Computed values

BaSrZr2O6 (P4/mmm) | r²SCAN | volumetric mass density 5.729 g/cm3 | mean nearest-neighbor separation 2.261 angstrom | length of lattice vector a 5.910 angstrom | c-axis length 4.177 angstrom | avg. NN distance at the Zr site (6 neighbors) 2.089 angstrom
CsY2CuS4 (Cmcm, orthorhombic) | GGA-PBEsol | volumetric mass density 4.473 g/cm3 | mean nearest-neighbor separation 2.586 angstrom | length of lattice vector a 3.944 angstrom | b 13.88 angstrom | c-axis length 13.63 angstrom | avg. NN distance at the Cs site (6 neighbors) 3.330 angstrom
Sr2AlMnO5F (Pmmm, orthorhombic) | GGA-PBEsol (remark: not the ground state) | volumetric mass density 5.451 g/cm3 | mean nearest-neighbor separation 2.034 angstrom | length of lattice vector a 3.770 angstrom | b 3.814 angstrom | c-axis length 7.546 angstrom | avg. NN distance at the Al site (6 neighbors) 1.892 angstrom
CoZrH3 (Cmcm) | rev-vdW-DF2 | volumetric mass density 6.528 g/cm3 | mean nearest-neighbor separation 1.743 angstrom | length of lattice vector a 3.526 angstrom | b 10.34 angstrom | c-axis length 4.277 angstrom | avg. NN distance at the Zr site (3 neighbors) 2.123 angstrom [experiment: density 6.5 g/cm³, a = 3.527, b = 10.463, c = 4.343 Å (powder, 298 K, diffraction, on the paper's own axes)]